Calculated properties

Nb3MoS7Se [#160], neutral missing S atom (site 1 of 7), periodic cell with 36 atoms by r2SCAN+SOC -> density of states within about 0.4 eV of the Fermi energy 0.608 states/eV per atom
CuV2O6 (copper metavanadate) [#2] by WC -> max. atomic spin moment ms 0.524 μ_B; vs experimental value: ordered moment = 0.72 μB (triclinic, for Cu, 0 K, powder neutron diffraction with NMR extrapolation)
Au6InSb [Pmm2] by PBEsol (remark: doubtful: the cell and its end members may not have kept one structure) -> mixing energy relative to Au3In and Au3Sb in the Pmmn structure -1.712 meV per atom
RhCo3Pt2 [P-3m1], (10-10) surface, 9.2 Å film by SOGGA -> net magnetization 1.2 μ_B/atom
K3Pb2Cl8 [P-1] by r2SCAN -> formation energy from the elements -1.6 eV/atom
L10 NiFe [P4/mmm], In substituting for Ni, 1 in 16 by PBEsol -> density of states within about 0.4 eV of the Fermi energy 0.825 states/eV per atom, spin polarisation of the electronic states near the Fermi level -30.15 %, max. atomic spin moment ms 2.575 μ_B
SrRuGe3 [#107] by MACE-MPA-0 (machine-learned potential) -> formation energy from the elements -0.4 eV/atom
SnNi2S3 [#164] by LDA (remark: doubtful) -> max. atomic spin moment ms 0.000 μ_B